Computed values

SrMg4Zn (space group Pmma), neutral Mg-on-Sr antisite, 48-atom cell, from the pure elements; LDA (remark: doubtful: it includes the strain energy of another functional's geometry); defect formation energy 1.24 eV
Ti$_{4}$FeRu$_{3}$Al$_{8}$ (space group P$\bar{4}$3m, cubic); HSE06; energy of mixing from TiRuAl2 and TiFeAl2 in the F-43m structure 0.846 meV/atom
NaHSe (space group Ama2), neutral Se vacancy, 24-atom cell, from the pure elements; HSE06 (remark: doubtful: it includes the strain energy of another functional's geometry); defect formation energy 2.27 eV
(0001) UPt$_{3}$ surface (space group P6$_{3}$/mmc, hexagonal), 9.9-Å-thick slab; LDA; density of states within about 0.2 eV of the Fermi level 1.900 states/eV per atom; spin polarisation near the Fermi level 75.67 %; largest spin moment on one atom 1.518 μB
HfTi$_{5}$N$_{4}$O$_{6}$ (space group Cm, monoclinic); GW (G₀W₀@r2SCAN); computed widest gap near the Fermi level 2.938 eV; computed gap between filled and empty levels 2.938 eV
1T-ZrTe2 (space group P-3m1), Cr substituting for Zr, 1 in 9; PBEsol; density of states within about 0.4 eV of the Fermi level 0.307 states/eV per atom; spin polarisation near the Fermi level 6.74 %; net spin moment of the cell 2.738 μB; largest spin moment on one atom 3.403 μB
(110) Pb$_{2}$SSe surface (space group I4$_{1}$/amd, tetragonal), 4.2-Å-thick slab; HSE06; computed smallest direct gap 2.439 eV [experiment: bulk PbS0.5Se0.5 (alloy, Fm-3m): band gap 0.33 eV (300 K)]
CaLa$_{2}$Ni$_{4}$Ga$_{2}$ (space group C2/m, monoclinic); BEEF-vdW (remark: doubtful: it includes the strain energy of another functional's geometry); energy of formation -0.46 eV per atom
zincblende BeSe, beryllium-site carbon (CBe), substitution level 1/27; DD-r2SCANH; computed widest gap near the Fermi level 2.207 eV; computed gap between filled and empty levels 2.207 eV [experiment: undoped BeSe (F-43m): band gap 4.0 eV]
(110) Y$_{2}$ZrAs$_{3}$ surface (space group I4/mmm, tetragonal), 11.3-Å-thick slab; PBEsol; surface energy 0.71 J/m²
(100) BaAs$_{3}$ surface (space group P2$_{1}$/c, monoclinic), 12.9-Å-thick slab; r2SCAN; computed band gap 1.37 eV
cubic BaZrO3 (space group Pm-3m), P substituting for O, 8.33% P; PBEsol+SOC; net spin moment of the cell 0.999 μB; largest spin moment on one atom 0.296 μB; largest orbital moment on one atom, in size 0.019 μB